At the r2SCAN+D4 level, Al5As4In2P3 (R3m) shows a computed direct band gap of 2.027 eV.
According to HSE, Al2Ga5InP8 (R3m) (on the lattice of InGa5Al2As8) has a computed direct band gap of 1.478 eV.
At the MS-PBEl level, GaO4ScZn (R3m) (-0.75% biaxial strain in the (0001) plane) shows a computed direct band gap of 2.518 eV.
At the r2SCAN+D3(BJ)-ATM level, N6Zn (P21/c) (+2% biaxial strain in the (001) plane, other dimensions held) shows a computed direct band gap of 4.263 eV.
According to HSE06+D3(BJ), PtS3SeSn (Cm) (+3% uniaxial strain along [001]) has a computed direct band gap of 1.747 eV, a strain energy of 8.029 meV/atom and a uniaxial stress (tension positive) of 4.219 GPa.
At the HSE level, Hg3Zn2STe4 (Cm) shows a computed direct band gap of 0.620 eV and a reciprocal of the direction-averaged inverse hole effective mass of 0.138 m_e.
According to sX-LDA, NbS4Sc (P2/c) has a computed direct band gap of 1.054 eV.
According to MVS, BaKSb (P4/nmm) has a computed direct band gap of 1.766 eV.
At the HISS level, α-gallium oxide (R-3c) (-2.4% biaxial strain in the (10-10) plane) shows a computed direct band gap of 6.254 eV. As measured, unstrained Ga2O3 (α (corundum), R-3c) has a smallest direct gap of 5.3 eV.
According to HSE, RbTeTl (R3m) has a computed direct band gap of 2.312 eV.
According to HSE, GeTeH2 (Cm) has a computed direct band gap of 2.731 eV.
According to GLLB-SC, Bi2MgO4 (C2/m) has a computed direct band gap of 4.516 eV.
At the HSE level, GaInN2 (P-4m2) (at 15 GPa) shows a computed direct band gap of 1.759 eV. As measured, In0.5Ga0.5N (alloy, wurtzite, P63mc) has a band gap of 1.75 eV (film, 295 K, optical absorption).
According to HSE, BeGeN2 (I-42d) (+2.4% biaxial strain in the (001) plane, other dimensions held) has a computed direct band gap of 4.394 eV. Experiment gives unstrained BeGeN2 (Pmc21) a band gap of 4.9 eV (powder, diffuse reflectance).
At the r²SCAN level, AcAgOS (P4/nmm) (on the lattice of AcAgOSe) shows a computed direct band gap of 1.470 eV.
According to r2SCANh, CsNa2BiBr6 (R3) (-1.2% biaxial strain in the (0001) plane) has a computed direct band gap of 4.553 eV.
At the GW (G0W0 from r2SCAN) level, chalcopyrite ZnGeP2 (I-42d) (+3.6% biaxial strain in the (001) plane) shows a computed direct band gap of 1.603 eV. Experimentally, unstrained ZnGeP2 (chalcopyrite, I-42d) has a smallest direct gap of 2.37 eV (300 K, A transition, pseudodirect material).
At the HSE level, AsNOTh2 (P3m1) (+1.5% biaxial strain in the (0001) plane) shows a computed direct band gap of 1.864 eV.
According to rSCAN, Cs2Cd2SSe2 (C2/m) has a computed direct band gap of 1.775 eV.
At the rVV10 level, vanadium pentasulfide (V2S5) (P21/m) (+0.5% biaxial strain in the (001) plane) (remark: doubtful: the gap is so narrow that the bands may be crossed or inverted) shows a computed direct band gap of 0.061 eV.
At the HSE level, BeHgSe3Zn (Imm2) (on the lattice of BeHgZnS3) shows a computed direct band gap of 2.095 eV.
According to WC, Ag2SSe3Y2 (Cm) (at 2 GPa) has a computed direct band gap of 1.620 eV.
At the HSE level, As5B2Ga3 (Imm2) shows a computed direct band gap of 1.403 eV.
At the AM05 level, AgAlSe4Si (I-4) shows a computed direct band gap of 2.135 eV.